Computed values

formula & space group & case & theory & remark & result & measured \\
\hline
tetragonal BaZrN2 & P4/nmm, No. 129 & - & DFT (PBEsol) & - & lowest zone-center optical phonon frequency (negative if imaginary) 73.72 cm^-1 & - \\
tetragonal Nb2PtAu & I4/mmm, No. 139 & - & r2SCAN meta-GGA & - & mean atomic volume 16.7 Å^3/atom & - \\
monoclinic AgSeO3 & P21/m, No. 11 & (001) biaxial strain, ε = +4.5% & MACE-MPA-0 (machine-learned potential) & - & energy difference ΔE with respect to the unstrained lattice 14.75 meV per atom; mean in-plane stress σ_∥ (positive = tensile) 3.403 GPa & - \\
monoclinic YAlTe3 & P21/m, No. 11 & - & SCAN0 & - & calculated VBM–CBM gap 2.42 eV & - \\
rhombohedral TiSSe & R-3m, No. 166 & - & r²SCAN+D3(BJ) & without LO-TO splitting & top zone-centre optical mode 377 cm^-1 & - \\
tetragonal LaVO4 & P4/nbm, No. 125 & external pressure of 3 GPa & r2SCAN meta-GGA & without LO-TO splitting & top zone-centre optical mode 832 cm^-1 & LaVO4 (monazite, P21/c) at ambient pressure: highest zone-centre phonon = 881 cm⁻¹ (infrared) \\
A15 Nb3Sn & Pm-3n, No. 223 & +2% strain along the [111] axis, no transverse cell relaxation & MACE-MPA-0 (machine-learned potential) & - & lowest zone-center optical phonon frequency (negative if imaginary) 77.32 cm^-1 & - \\
tetragonal Sr3Sc2O5Te & P4/mmm, No. 123 & - & HSE06 hybrid DFT & - & lowest photon energy hν with α ≥ 10 μm⁻¹ 4.388 eV; reflectance (589 nm) 13.39 %; n at 589 nm 2.154; k at 589 nm 0.000; n at 193 nm 2.043; k at 193 nm 1.042 & - \\